## Cd4MnSe2Te3 (space group Imm2)
HSE results
remark: not the ground state
V/N: 32.2 A^3/atom

## HfPtS4 (space group P-3m1)
rev-vdW-DF2 results
V/N: 20.6 A^3/atom

## AlInSe₂ (space group R3m)
GGA-PBEsol results
V/N: 22.6 A^3/atom

## AsO₈Sc₂Ta (space group Cmmm)
SevenNet-l3i5 (machine-learned potential) results
V/N: 11.5 A^3/atom

## MnSnF6 (space group P-1)
HSE results
remark: not the ground state
V/N: 16.1 A^3/atom
experiment: MnSnF6 (R-3): volume 14.93 Å³/atom (diffraction)

## GaGeV₄ (space group P4/mmm), +1% biaxial strain in the (001) plane
AM05 results
V/N: 13.5 A^3/atom

## Cd₄Se₂Te₃Zn (space group Imm2)
BEEF-vdW results
V/N: 33.2 A^3/atom

## KNa3O2 (space group P-4m2)
r²SCAN results
V/N: 15.9 A^3/atom

## BMg₃N₃ (space group P6₃/mmc), +1.6% biaxial strain in the (10-10) plane
r²SCAN results
V/N: 12.6 A^3/atom
experiment: unstrained BMg3N3 (P63/mmc): volume 12.46 Å³/atom (diffraction)

## Ag2CuVTe4 (space group P-42m)
PET-MAD-S 1.6 (machine-learned potential) results
V/N: 30.7 A^3/atom

## Ag₈HfZr₃ (space group Immm)
PET-OMAD-S (machine-learned potential) results
V/N: 18.2 A^3/atom

## AlNi₂ (space group Cmc2₁)
r²SCAN results
V/N: 11.6 A^3/atom